DFT (PBEsol) run on β-silicon nitride [P6_3/m], P63/m before relaxation finished: lowest optical phonon at the zone centre (negative if imaginary) = 174.0 cm⁻¹, mean electronic relative permittivity = 4.317; vs experiment: electronic permittivity = 4
DFT (PBE) run on CdHgSe4Zn2 [P3m1], biaxially strained by +2% in the (11-20) plane, cell otherwise fixed finished: mean distance to the nearest neighbour = 2.576 Å, shortest distance from Hg to its first shell of neighbours = 2.699 Å, longest distance from Hg to its first shell of neighbours = 2.723 Å
TPSS run on Sc4InN5 [R-3m] (remark: doubtful: it includes the strain energy of another functional's geometry) finished: formation energy = -1.56 eV per atom
SevenNet-0 (machine-learned potential) run on ReS4W, two-dimensional (2D) nanosheet, uniaxial strain of +1% in the sheet plane, transverse to the shortest primitive vector finished: energy relative to the unstrained cell = 0.633 meV/atom, uniaxial stress, positive in tension = 0.677 N/m
DFT (PBEsol) run on Fe2CoNi [Pmm2] finished: volume = 10.7 Å³ per atom
DFT (PBEsol) run on O8Ru3W [P2/m], +1.5% (001) biaxial strain finished: volume = 10.6 Å³ per atom
PET-OMat-S (machine-learned potential) run on AlInN2 [Pna2_1] finished: energy relative to the Cm structure = -80.94 meV/atom
DFT (PBEsol) run on yttrium orthoaluminate (YAlO3) [Imma], [100] axis strained by -2.25%, remaining dimensions unchanged finished: calculated smallest direct gap = 4.357 eV
PET-OMAD-S (machine-learned potential) run on Ca5CdO6 [Cm], -0.75% uniaxial strain along [100] finished: volume = 15.8 Å³ per atom
DFT (PBE) run on cubic Ba2BiO6Ta, [001] axis strained by +2%, remaining dimensions unchanged finished: mean distance to the nearest neighbour = 2.255 Å, shortest distance from O to its first shell of neighbours = 2.003 Å, longest distance from O to its first shell of neighbours = 2.028 Å
MACE-MPA-0 (machine-learned potential) run on InLiNiZr2 [Cmmm], +1% (001) biaxial strain finished: volume = 18.8 Å³ per atom
DFT-LDA run on PtRh2Ru3 [P3m1] finished: density of states at the Fermi level = 1.158 states/eV per atom